Calculated properties

NaHf2N3 (space group P-3m1) ((0001)-plane biaxial strain: -0.5%) was studied in BLYP (remark: without LO-TO splitting), where its highest optical phonon frequency at Γ equals 623 1/cm. As measured, ScN (Fm-3m) has a highest zone-centre phonon of 340.7 cm⁻¹ (film, spectroscopic ellipsometry). B1 scandium nitride (uniaxially strained by +3% along [111]) was studied in r²SCAN (remark: without LO-TO splitting), where its highest optical phonon frequency at Γ equals 283 1/cm. ordered Rb0.5K0.5LiSe (space group P4mm) ((110)-plane biaxial strain: +3%) was studied in LDA (remark: without LO-TO splitting), where its highest optical phonon frequency at Γ equals 364 1/cm. Within r²SCAN, CuPt-type In0.5Al0.5P (at 1.5 gigapascals) (remark: without LO-TO splitting) is found to have a highest optical phonon frequency at Γ of 434 1/cm.